Calculated properties

- Zr2VFe3 (R-3m): DFT-LDA (remark: doubtful: it relaxed to a cell whose proportions differ from the given one's by over 8%) total magnetic moment per atom 0.12 μB/atom
- Fe2CoPtNi2 (P4mm), -1.6% biaxial strain in the (110) plane: mTASK total magnetic moment per atom 1.70 μB/atom
- CHf₃N₃V (Pmmm, No. 47): DFT-LDA (remark: doubtful) total magnetic moment per atom 0.17 μB/atom
- Co₂Cu₂NiTa (Imm2, No. 44): optB88-vdW total magnetic moment per atom 0.21 μB/atom
- Cl₄CuSr (I4/mcm, No. 140): SCAN (remark: not the ground state) total magnetic moment per atom 0.17 μB/atom
- CrIr2 (C2/m): vdW-DF-cx total magnetic moment per atom 0.00 μB/atom
- ilmenite-type nickel titanate, uniaxially strained by -1% along [0001]: PBEsol+U (remark: not the ground state) total magnetic moment per atom 0.40 μB/atom; vs measured: unstrained NiTiO3 (R-3): saturation moment per atom = 0.446 μB (in a saturating field, 1.5 K, pulsed-field magnetisation)
- stannite-type CuInMn₂Se₄ (I4̄2m, No. 121), -2.25% (001) biaxial strain: LDA+U+SOC total magnetic moment per atom 0.00 μB/atom
- MnCo2 (Fd-3m): DFT-LDA total magnetic moment per atom 1.96 μB/atom
- Al₄Co₄Ge₃Si (I4mm, No. 107): r2SCAN meta-GGA total magnetic moment per atom 0.18 μB/atom
- MgHfFe4 (F-43m): r2SCAN meta-GGA total magnetic moment per atom 1.33 μB/atom
- AuNTi₃ (Pm3̄m, No. 221), +3% biaxial (001) strain at constant perpendicular cell length: DFT-LDA total magnetic moment per atom 0.00 μB/atom
- Ni2AuAg (Fm-3m), on the lattice of Ni2AuSn: DFT (PBEsol) total magnetic moment per atom 0.12 μB/atom
- rhombohedral lanthanum ferrite: HSE06 hybrid DFT total magnetic moment per atom 1.00 μB/atom; vs measured: LaFeO3 (orthorhombic perovskite, Pnma): saturation moment per atom = 0.0088 μB (single crystal, in a saturating field, weak ferromagnetic moment of canted antiferromagnet)
- Fe₄NiPt (Cmmm, No. 65): r2SCAN meta-GGA total magnetic moment per atom 2.10 μB/atom
- Ni₅Pt (P4/mmm, No. 123), constrained to the CoNi₅ lattice: DFT-LDA total magnetic moment per atom 0.53 μB/atom
- Cd₂MnO₃ (P6₃mc, No. 186): SOGGA (remark: not the ground state) total magnetic moment per atom 0.80 μB/atom
- Co₂Ni₂SnY (Cmmm, No. 65): PBEsol+SOC total magnetic moment per atom 0.38 μB/atom
- antiperovskite Mn₃NPt (Pm3̄m, No. 221), constrained to the Mn₃CuN lattice: r2SCAN meta-GGA total magnetic moment per atom 2.18 μB/atom
- Ge₂SnV (Pmc2₁, No. 26), constrained to the SnSiGe₂ lattice: r2SCAN meta-GGA total magnetic moment per atom 0.40 μB/atom
- iron(III) tantalate (I4̄m2, No. 119), -2.4% (001) biaxial strain: r2SCAN meta-GGA total magnetic moment per atom 0.00 μB/atom
- Sn2VS3Se3 (P3m1), at 1 GPa: rVV10 total magnetic moment per atom 0.12 μB/atom
- CN₄Ta₂Ti₃ (P6̄m2, No. 187): r2SCAN meta-GGA total magnetic moment per atom 0.32 μB/atom
- AsCaMn₂N (Cmcm, No. 63): r2SCAN meta-GGA (remark: not the ground state; doubtful: it relaxed to a cell whose proportions differ from the given one's by over 8%) total magnetic moment per atom 1.33 μB/atom